[PBEsol] GaAl4As5 (Imm2), (100) surface, 6.0 Å film: conduction band minimum below the vacuum level = 5.1 eV
[r2SCAN] ordered In0.5Al0.5P0.5As0.5 (R3m), (11-20) surface, film thickness 8.2 Å: conduction band minimum below the vacuum level = 3.9 eV
[PBE] FeAlF5 (Immm), (100) surface, 7.2 Å film: conduction band minimum below the vacuum level = 4.5 eV
[HSE06@PBE] orthorhombic MgGeN2 (Pna2_1), (100) surface, film thickness 8.3 Å: conduction band minimum below the vacuum level = 3.3 eV
[r2SCAN] Ga5P2As3 (R3m), (11-20) surface, 5.9 Å film: conduction band minimum below the vacuum level = 4.8 eV
[PBE+rVV10L] 3R-ZrCl2 (R3m), two-dimensional (2D) nanosheet, 3-layer: conduction band minimum below the vacuum level = 3.1 eV
[BLYP] wurtzite-derived β-CuGaO2, (100) surface, film thickness 13.3 Å: conduction band minimum below the vacuum level = 4.6 eV
[PBE+D3(BJ)] Sb2Te3 (Pnma), sheet, 2 layers: conduction band minimum below the vacuum level = 4.1 eV
[r²SCAN+D3(BJ)] Li1 O3 Sb1 (R-3), (11-20) surface, film thickness 10.4 Å: conduction band minimum below the vacuum level = 4.8 eV
[revPBE] zinc-blende GaP (F-43m), (110) surface, 7.8 Å film: conduction band minimum below the vacuum level = 4.0 eV [lab value: electron affinity 3.74 eV ((110) face, photoemission ionisation energy less the band gap)]
[r²SCAN+D3(BJ)] rhombohedral Bi2Se3 (R-3m), two-dimensional (2D) nanosheet, layer number N = 1: conduction band minimum below the vacuum level = 5.0 eV
[PBEsol] O5 P1 Ta1, (100) slab, film thickness ~10 Å, plane indexed on the ordered lattice, Se replacing the outermost O atoms: conduction band minimum below the vacuum level = 4.7 eV